DFT results

At the HSE06 level, an atomically thin sheet of Cd2O6PSb (remark: doubtful) shows an ionization potential (IP) of 7.30 eV.

At the r2SCAN+D3(BJ) level, a silicon atom occupying a phosphorus lattice site (Si_P) (site 1 of 3) in a sheet of germanium monophosphide (GeP) (1 in 18) shows a total spin magnetic moment of the cell of 1 Bohr magnetons and a highest spin magnetic moment among all atomic sites of 0.224 Bohr magnetons.

According to LDA, an atomically thin sheet of gamma-indium(II) selenide (3 layers) has an ionization potential (IP) of 5.70 eV.

At the PBEsol level, the (11-20) surface of AgInSn (space group P3m1) (6.9 Å film) shows a surface energy γ of 0.50 J m-2.

At the PBE level, a (11-20) slab of InTi (space group No. 187) (4.6 Å film) shows a net magnetic moment μ of 0.41 μB/atom.

According to rev-vdW-DF2, the neutral selenium vacancy (V_Se) (site 1 of 2) in ordered WSe0.5Te1.5 (space group No. 6) (24-atom cell) has a density of states within about 0.4 eV of the Fermi energy of 0.344 states/eV per atom.

According to revTPSS, a (110) thin film of barium monotelluride (BaTe) (about 10 Å thick, with Sr for the outermost Ba) has a calculated E_g^dir of 1.961 eV.

At the HSE06@PBE level, an atomically thin sheet of gallium monosulfide (GaS) (space group No. 187) (1 layer) shows a calculated electronic band gap of 3.34 eV. In experiments on GaS (2H hexagonal, P63/mmc), the band gap is 2.7 eV (few layers, 5 layers, spectroscopic imaging ellipsometry).

At the RPBE level, the neutral antimony vacancy (V_Sb) in cobalt sulfoantimonide (CoSbS) (space group No. 198) (24-atom cell, from the pure elements) (remark: doubtful: it includes the strain energy of another functional's geometry) shows a defect formation enthalpy ΔH_f of 1.87 eV.

At the PW91 level, a (100) slab of ordered Ge0.5Si0.5O2 (space group No. 65) (6.1 Å film) shows a conduction band minimum below the vacuum level of 5.18 eV.

At the PBEsol level, the (10-10) surface of Co2NiSi6 (space group P-3m1) (13.1 Å film) shows a surface energy γ of 2.14 J m-2.

At the r2SCAN level, Ba2CaGe4O12Pb (space group No. 139) shows a calculated electronic band gap of 0.17 eV.

According to PBEsol, an aluminum atom occupying a carbon lattice site (Al_C) in CSi7 (space group No. 160) (1 in 4) has an a-axis length of 3.749 Å, a c-axis length of 36.20 Å, a mean separation between the doped site and its nearest neighbour (NN) of 2.444 Å and a relative change in volume per atom of 4.393 %.

At the PBE level, a neutral Al vacancy (next to 10 Al, 1 Cu and 1 Ta) in TaCuAl10 (space group P-1) (36-atom cell, from the pure elements) (remark: doubtful: it includes the strain energy of another functional's geometry) shows a defect formation enthalpy ΔH_f of 0.50 eV.

According to PBEsol, a phosphorus atom occupying an oxygen lattice site (P_O) (site 2 of 4) in LaNb2O8Y (space group No. 5) (6.25% P) has a total spin magnetic moment of the cell of 1 Bohr magnetons and a highest spin magnetic moment among all atomic sites of 0.246 Bohr magnetons.

According to MACE-MPA-0 (machine-learned potential), a (100) slab of Al2CoNi (space group No. 4) (13.8 Å film) has a surface energy γ of 1.92 J m-2.